DFT results

monoclinic Si₅Ge₇ (Cm, No. 8), at 1 GPa by Tersoff (force field) -> volume per atom 21.2 A^3/atom
wurtzite ZnTe (P63mc), -1% uniaxial strain along [0001] by PET-OMat-S+D3(BJ) (machine-learned potential) -> volume per atom 28.1 A^3/atom; vs experimental value: unstrained ZnTe (P63mc): volume = 27.59 Å³/atom (diffraction)
Mg2HfGeO6 (R3) by PET-OMat-S+D3(BJ) (machine-learned potential) -> volume per atom 10.6 A^3/atom
rhombohedral HfTi₂V₂N₅ (R3̄m, No. 166), +1.6% uniaxial strain along [0001] by DFT (r2SCAN) -> volume per atom 9.7 A^3/atom
orthorhombic Ag₄Cu₃Al (Pmm2, No. 25), +1% biaxial strain in the (100) plane by DFT-PBEsol -> volume per atom 14.7 A^3/atom
Fe2Co2PtNi (Amm2), +2.4% biaxial strain in the (010) plane by PET-OMat-S (machine-learned potential) -> volume per atom 12.2 A^3/atom
hexagonal TiNbAlC (P6̄m2, No. 187), -0.8% biaxial strain in the (0001) plane by DFT (LDA) -> volume per atom 13.5 A^3/atom
trigonal WMoTe₄ (P3̄m1, No. 164), +1% uniaxial strain along [0001] by rev-vdW-DF2 -> volume per atom 25.6 A^3/atom
monoclinic Mo₄Se₃S₅ (Cm, No. 8), -1.2% biaxial strain in the (100) plane by PBE+D3(BJ) -> volume per atom 17.9 A^3/atom
Sn3C (Pmn21) by PET-OMAD-S (machine-learned potential) -> volume per atom 23.9 A^3/atom
tetragonal Lu₂CuS₄ (I4/mmm, No. 139) by DFT-PBEsol -> volume per atom 18.8 A^3/atom
rhombohedral InAlSb₂ (R3m, No. 160), at 1.5 GPa by MACE-MPA-0 (machine-learned potential) -> volume per atom 31.9 A^3/atom
orthorhombic ZrTi₃Si₄ (Pmc2₁, No. 26), Pmc21 order with 30% unlike pairs by DFT (r2SCAN) -> volume per atom 15.6 A^3/atom
monoclinic RuPdNi₂Ge₄ (Pm, No. 6), +1.5% biaxial strain in the (100) plane by MACE-MPA-0 (machine-learned potential) -> volume per atom 15.1 A^3/atom
hexagonal cobalt(II) selenide (CoSe) (P6₃/mmc, No. 194) by DFT-PBEsol -> volume per atom 13.9 A^3/atom; vs experimental value: volume = 15.12 Å³/atom (diffraction)
orthorhombic TiNbGe₄ (F222, No. 22), at 10 GPa by DFT-PBEsol -> volume per atom 14.7 A^3/atom
ScBi2FeO6 (R3), +0.5% biaxial strain in the (0001) plane by PET-OMat-S (machine-learned potential) -> volume per atom 13.6 A^3/atom
cubic aluminum fluoride by DFT-PBEsol -> volume per atom 11.7 A^3/atom; vs experimental value: AlF3 (R-3c): volume = 10.90 Å³/atom (diffraction)
monoclinic AuHgPbP₂ (Cm, No. 8), -3.6% uniaxial strain along [001] by DFT-PBEsol -> volume per atom 21.7 A^3/atom
cubic KInSn (F4̄3m, No. 216) by DFT-PBEsol -> volume per atom 32.4 A^3/atom
rhombohedral Rb₂TeCl₃I₃ (R3m, No. 160) by DFT-PBEsol -> volume per atom 37.9 A^3/atom
orthorhombic AgNiF₄ (Cmmm, No. 65) by SevenNet-0 (machine-learned potential) -> volume per atom 13.6 A^3/atom
trigonal GaAlAs₂ (P3m1, No. 156) by MACE-MPA-0 (machine-learned potential) -> volume per atom 23.6 A^3/atom
rhombohedral MoSeTe (R3m, No. 160), -2.4% biaxial strain in the (0001) plane by PET-OMat-S+D3(BJ) (machine-learned potential) -> volume per atom 21.0 A^3/atom
monoclinic Al₃GaP₄ (Cm, No. 8), +1.2% uniaxial strain along [010] by GFN1-xTB (tight binding) -> volume per atom 21.8 A^3/atom
monoclinic TiSi₃O₈ (C2/m, No. 12) by MACE-MPA-0 (machine-learned potential) -> volume per atom 8.6 A^3/atom
CdMn2O4 (Fddd) by PBE+U -> volume per atom 12.5 A^3/atom
monoclinic Cu₃In₂AlO₆ (C2/m, No. 12) by PBEsol+D3 -> volume per atom 12.3 A^3/atom
trigonal PtAsF (P3m1, No. 156), at 2 GPa by rev-vdW-DF2 -> volume per atom 16.2 A^3/atom
rhombohedral Sc₂CaHfO₆ (R3, No. 146) by SevenNet-l3i5 (machine-learned potential) -> volume per atom 12.7 A^3/atom
orthorhombic TaMo₃S₈ (Imm2, No. 44) by PBE+D3(BJ) -> volume per atom 17.6 A^3/atom
tetragonal BaPdO₂ (P4/mmm, No. 123) by DFT (r2SCAN) -> volume per atom 16.1 A^3/atom